Simulation summary

Q: What does HSE give for AlGaNP [R3m] ((0001)-plane biaxial strain: -1%)?
A: The volume per atom is 15.2 Å³ per atom.

Q: What does HSE give for ordered Mg0.5Hg0.5S0.75Se0.25 [R3m]?
A: The volume per atom is 25.1 Å³ per atom.

Task: estimate the vdW-DF3-opt1 result for BMgNi3 [Pm-3m].
Answer: volume per atom 11.2 Å³ per atom

Task: estimate the PET-OMat-S (machine-learned potential) result for KRhTe2 [R-3m].
Answer: volume per atom 28.8 Å³ per atom

Q: What does GGA-PBEsol give for Ga2AlInP4 [Cm]?
A: The volume per atom is 21.6 Å³ per atom.

Task: estimate the SevenNet-l3i5 (machine-learned potential) result for Al2AsIn4PSb4 [C2] (at a pressure of 1 GPa).
Answer: volume per atom 30.6 Å³ per atom

Q: What does GGA-PBEsol give for antifluorite Mg2Si (-3.6% [001] uniaxial strain)?
A: The volume per atom is 20.6 Å³ per atom.
When unstrained Mg2Si (Fm-3m) is measured, the volume is 21.22 Å³/atom (diffraction).

Task: estimate the HSE result for ordered Hf0.5Zr1.5Pd [P4mm] (at a pressure of 2 GPa).
Answer: volume per atom 19.6 Å³ per atom

Q: What does HSE12 give for RhV [P4/mmm]?
A: The volume per atom is 13.1 Å³ per atom.
In the lab, it shows a volume of 13.58 Å³/atom (diffraction).

Task: estimate the rVV10 result for ordered SiSe0.5S1.5 [P21].
Answer: volume per atom 24.2 Å³ per atom

Q: What does r²SCAN give for Al3NbRh2 [P4/mmm]?
A: The volume per atom is 14.4 Å³ per atom.

Task: estimate the r²SCAN result for CaZnOSe [P63mc].
Answer: volume per atom 18.7 Å³ per atom

Q: What does r2SCAN0 give for BMg3N3 [P4/mmm] ((001)-plane biaxial strain: +1.5%)?
A: The volume per atom is 10.7 Å³ per atom.
Experimentally, unstrained BMg3N3 (P63/mmc) has a volume of 12.46 Å³/atom (diffraction).

Task: estimate the DFT-LDA result for 4H-SiC [P63mc].
Answer: volume per atom 10.2 Å³ per atom
Experiment gives SiC (R3m) a volume of 10.36 Å³/atom (diffraction).

Q: What does SOGGA give for GeTi3Zn2 [P4/mmm]?
A: The volume per atom is 14.8 Å³ per atom.

Task: estimate the DFT-LDA result for RuSn2 [I4/mcm].
Answer: volume per atom 18.9 Å³ per atom
Experimentally, it has a volume of 19.37 Å³/atom (diffraction).

Task: estimate the r²SCAN result for CuNi2PdSc4 [R-3m] ((10-10)-plane biaxial strain: +1%).
Answer: volume per atom 16.7 Å³ per atom

Q: What does HSE give for Sc2Te3 [C2/c] (at 4 GPa)?
A: The volume per atom is 27.7 Å³ per atom.
Experiment gives Sc2Te3 (Fddd) at ambient pressure a volume of 29.41 Å³/atom (298 K, diffraction).

Task: estimate the r²SCAN result for AgAuBa2 [P3m1].
Answer: volume per atom 43.7 Å³ per atom

Task: estimate the mBEEF result for SnSi5C6 [P31m].
Answer: volume per atom 11.1 Å³ per atom

Task: estimate the WC result for Ge2PbPt3Ti3 [I-4m2].
Answer: volume per atom 18.4 Å³ per atom

Q: What does r²SCAN give for Ba2La4O7S [R3m]?
A: The volume per atom is 21.6 Å³ per atom.

Task: estimate the r²SCAN result for Al3As2Bi [P3m1].
Answer: volume per atom 25.7 Å³ per atom

Q: What does PET-MAD-S 1.6 (machine-learned potential) give for ScAl3N4 [Amm2] (+1% biaxial strain in the (010) plane)?
A: The volume per atom is 11.6 Å³ per atom.

Q: What does GGA-PBEsol give for IrRh2Zn [I4/mmm]?
A: The volume per atom is 13.5 Å³ per atom.

Q: What does r²SCAN give for AuCu [Pmma]?
A: The volume per atom is 14.5 Å³ per atom.
As measured, AuCu (P4/mmm) has a volume of 14.39 Å³/atom (diffraction).

Q: What does HSEsol give for Cu2ZnSnSeTe3 [Cm] (+1% biaxial strain in the (001) plane)?
A: The volume per atom is 26.7 Å³ per atom.

Task: estimate the GGA-PBEsol result for AsBeHZn [P3m1].
Answer: volume per atom 12.0 Å³ per atom

Q: What does HISS give for GeI2Sr4Te [P2/m]?
A: The volume per atom is 38.9 Å³ per atom.

Task: estimate the MACE-MPA-0+D3(BJ) (machine-learned potential) result for ordered In0.2Ga0.8As0.4Sb0.6 [Imm2] ((001)-plane biaxial strain: +2%).
Answer: volume per atom 27.8 Å³ per atom

Task: estimate the HSE result for FeGaMnNi [F-43m] (remark: doubtful).
Answer: volume per atom 13.2 Å³ per atom

Q: What does HSE give for Al2RuTi3 [P4/mmm]?
A: The volume per atom is 15.2 Å³ per atom.